Q: What does PBEsol+DMFT give for Ni$_3$Pd$_3$Fe$_2$ (Pmmm) ((001) biaxial strain, ε = -2%)?
A: The largest lasting moment of a d shell in the paramagnet is 2.774 μB and the largest instantaneous moment of a d shell is 2.924 μB.

Task: estimate the DFT-LDA result for Ni$_2$Sc$_7$Te$_2$ (Imm2).
Answer: density of states within about 0.4 eV of the Fermi level 0.977 states/eV per atom

Task: estimate the PET-OMat-S (machine-learned potential) result for ZrHf$_2$Pb$_2$O$_8$ (C2/m).
Answer: volume 16.3 Å³/atom

Task: estimate the r2SCAN meta-GGA result for Ti4GaC3 (P63/mmc) (-2% biaxial strain in the (0001) plane).
Answer: lattice constant a 3.022 Å, lattice constant c 23.42 Å, density 5.329 g/cm³, mean distance to the nearest neighbour 2.175 Å, shortest distance from Ga to its first shell of neighbours 2.814 Å and longest distance from Ga to its first shell of neighbours 3.022 Å
In the lab, unstrained Ti4GaC3 (MAX phase, P63/mmc) shows a = 3.06 Å.

Q: What does PET-OMAD-S (machine-learned potential) give for Ti$_2$YGe$_4$ (Immm) (remark: without LO-TO splitting)?
A: The top optical phonon is 276 cm-1.

Task: estimate the WC result for InZnAsSe (R3m).
Answer: shear modulus (Hill average) 26.05 GPa, Young's modulus (Hill average) 68.06 GPa, elastic constant C11 98.97 GPa, elastic constant C12 41.11 GPa, elastic constant C13 35.14 GPa and elastic constant C33 106.9 GPa

Task: estimate the mTASK result for ordered Ga$_{0.5}$Al$_{0.5}$Sb (P6$_3$mc) (remark: doubtful).
Answer: density of states within about 0.2 eV of the Fermi level 0.135 states/eV per atom

Task: estimate the PET-OMat-S (machine-learned potential) result for Ca$_2$CN$_2$H$_2$ (P$\bar{3}$m1) (using the Sr$_2$CN$_2$H$_2$ cell parameters).
Answer: shear modulus (Hill average) 19.71 GPa, Young's modulus (Hill average) 44.80 GPa, elastic constant C11 43.99 GPa, elastic constant C12 2.56 GPa, elastic constant C13 10.32 GPa and elastic constant C33 52.91 GPa

Q: What does DFT-LDA give for Nb$_2$FeS$_6$ (Cm) (uniaxial [010] strain of +1.6%)?
A: The theoretical smallest direct gap is 1.132 eV.

Q: What does r2SCAN meta-GGA give for Zn$_7$S$_5$SeTe (R3m)?
A: The theoretical band gap is 0.73 eV.

Task: estimate the HSE06 hybrid DFT result for MoCr$_2$S$_2$Se$_4$ (P3m1) (remark: doubtful: it includes the strain energy of another functional's geometry).
Answer: energy of formation -0.40 eV/atom

Q: What does GGA-PBEsol give for ZnHg$_2$STe$_2$ (I$\bar{4}$m2)?
A: The shear modulus (Hill average) is 16.68 GPa, the Young's modulus (Hill average) is 44.98 GPa, the elastic constant C11 is 78.00 GPa, the elastic constant C12 is 28.45 GPa, the elastic constant C13 is 42.42 GPa and the elastic constant C33 is 63.36 GPa.

Task: estimate the AM05 result for AuPdYb$_2$Sb$_2$ (P$\bar{4}$m2).
Answer: density of states within about 0.2 eV of the Fermi level 0.463 states/eV per atom

Task: estimate the v2-sregTM result for CrSBr (Pmmn) (using the CrSCl cell parameters).
Answer: largest spin moment on one atom 2.893 μB
As measured, CrSBr (Pmmn) has an ordered moment of 3.09 μB (for Cr, at 1.8 K, by neutron diffraction, on a powder).

Task: estimate the r2SCAN+rVV10 result for Nb9AsO25 (P4/n) (+1.5% uniaxial strain along [110]).
Answer: hole mass (harmonic mean over directions) 3.473 m_e, energy relative to the unstrained cell 2.031 meV/atom and uniaxial stress, positive in tension 3.232 GPa

Q: What does BLYP give for Ca2Ni6GaC (R-3m)?
A: The density of states within about 0.2 eV of the Fermi level is 0.340 states/eV per atom.

Q: What does HISS give for Ni$_2$PtFe$_3$ (P3m1) (using the Ru$_3$PtNi$_2$ cell parameters)?
A: The theoretical band gap is 0.00 eV.

Task: estimate the r2SCAN meta-GGA result for Ni$_2$PtCo$_5$ (I4/mmm).
Answer: volume 11.4 Å³/atom

Task: estimate the HLE16 result for C$_{13}$H$_{10}$N$_4$Se$_5$ (C2) (remark: doubtful: the cells may differ in a second way, such as a distortion that only some of them made, so their differences needn't come from the stated change).
Answer: mean electron mass 3.96 m_e

Task: estimate the sX-LDA result for Ga$_6$NP$_5$ (P3m1) ((0001) biaxial strain, ε = +1%) (remark: doubtful: the gap is so narrow that the bands may be crossed or inverted).
Answer: theoretical band gap 0.11 eV

Q: What does HSE06 hybrid DFT give for tetragonal SnSrO$_3$ (I4/mcm) ((001) biaxial strain, ε = +3%) (remark: doubtful)?
A: The hole mass (harmonic mean over directions) is 1.598 m_e.

Q: What does r2SCAN meta-GGA give for Zn$_5$AgIr$_2$ (I4/mmm) (uniaxial [100] strain of -0.5%)?
A: The density of states within about 0.2 eV of the Fermi level is 0.362 states/eV per atom, the energy relative to the unstrained cell is 0.193 meV/atom and the uniaxial stress, positive in tension is -0.987 GPa.

Q: What does r2SCAN meta-GGA give for Ni$_2$Mn (C2/m)?
A: The energy of formation is -0.12 eV/atom.

Task: estimate the r2SCAN+D3(BJ)-ATM result for MgGeO3 (Pbca) (-0.75% biaxial strain in the (001) plane).
Answer: volume 11.1 Å³/atom
Experimentally, unstrained MgGeO3 (C2/c) has a volume of 10.88 Å³/atom (293 K, diffraction).